crystal  symmetry  case  observed  theory  remark  result
SnSi7C4Ge4  P3m1  -  -  r²SCAN  -  DOS within ~0.4 eV of EF 0.112 states/eV per atom
arsenopyrite (iron sulfarsenide)  -  (100) slab, 15.6 Å thin film  -  LDA  doubtful  IP 5.14 eV
3R-molybdenum disulphide  -  free-standing 2D crystal, 4L  MoS2 (2H monolayer, P63/mmc): ionisation energy = 6.02 eV (monolayer, UPS)  LDA  doubtful  IP 5.16 eV
(110)-oriented MgSnS2 surface  P4/mmm  5.6 Å thin film  -  LDA  -  theoretical band gap Eg 0.78 eV
(11-20)-oriented ordered Ge0.25Si0.75 surface  P3m1  d_slab = 7.7 Å, hydrogen termination  -  GGA-PBE  -  EA 2.99 eV
Mg6AgIn  P4/mmm  substitutional manganese impurity at the magnesium site (Mn_{Mg}) (next to 4 In and 8 Mg), on 1 of 24 sublattice sites  -  GGA-PBE  -  ΔE_sub 0.78 eV
palladium selenite  P2_1/m  free-standing 2D crystal, 2L  -  LAK  doubtful: it includes the strain energy of another functional's geometry  cleaving energy 0.29 J m-2
TiAl2  Cmmm  (010) surface, 18.2 Å film  -  r²SCAN  -  work function 4.34 eV
Ti2CN  Cmmm  (010) surface, 4.2 Å film  -  r²SCAN  -  γ_surf 1.74 J m-2
alpha-gallium  -  +2.4% biaxial strain in the (100) plane  -  LDA  doubtful: it relaxed to a cell whose proportions differ from the given one's by over 8%  DOS within ~0.4 eV of EF 0.296 states/eV per atom
KLaTiO4  P4/nmm  (100) surface, 5.7 Å film  -  HSE  -  IP 5.08 eV
copper(II) oxide  P4_2/mmc  neutral copper-site vacancy (V_{Cu}), periodic cell with 32 atoms  -  MS2  -  DOS within ~0.4 eV of EF 0.506 states/eV per atom
Mo6AlPt  Pm-3  -  -  EAM (force field)  -  polycrystalline shear wave velocity 3.183 km s⁻¹; Debye characteristic temperature from elastic data 418.4 K
KO3Cl phase II  R3m  -  -  LDA  -  mh* (harmonic average over directions) 1.813 mₑ
Zr6CN5  C2/m  (100) surface, 14.5 Å film  -  PW91  -  DOS within ~0.2 eV of EF 0.350 states/eV per atom
HfSTe  P3m1  free-standing 2D crystal, layer number N = 1  -  LDA  -  DOS within ~0.2 eV of EF 0.245 states/eV per atom
L12 Pt3In  -  substitutional gallium impurity at the indium site (Ga_{In}), on 1 of 8 sublattice sites  -  GGA-PBEsol  -  ΔE_sub -0.19 eV
antimony triselenide  Pnma  free-standing 2D crystal, layer number N = 1  -  PBE+D3(BJ)  doubtful  electron effective mass m* 0.14 mₑ
MnGaAlSe4  R3m  -  -  vdW-DF-C09  -  magnetic moment 0.64 μB/atom
WSTe  P-6m2  neutral tungsten-site vacancy (V_{W}) (next to 6 Te), 36-atom host supercell, chemical potentials taken from the elemental phases  -  r²SCAN  doubtful: it includes the strain energy of another functional's geometry  formation enthalpy 2.35 eV
α-AgF2  Pbca  sheet, 2 layers  -  LDA  -  DOS within ~0.2 eV of EF 0.630 states/eV per atom
(111)-oriented LiGa3 surface  Pm-3m  4.6 Å thin film  -  GGA-PBEsol  -  mean NN distance 2.768 angstrom; extent of the slab's atomic coordinates along the surface normal 2.876 angstrom; closest atom–atom distance 2.743 angstrom
(11-20)-oriented Cd2AsCl surface  R3m  8.8 Å thin film  -  PBE+D3(BJ)  doubtful: it includes the strain energy of another functional's geometry  γ_surf 0.28 J m-2
(100)-oriented Li2AgAlN2 surface  Pmn2_1  9.7 Å thin film  -  GGA-PBE  doubtful: the cells may differ in a second way, such as a distortion that only some of them made, so their differences needn't come from the stated change  IP 2.83 eV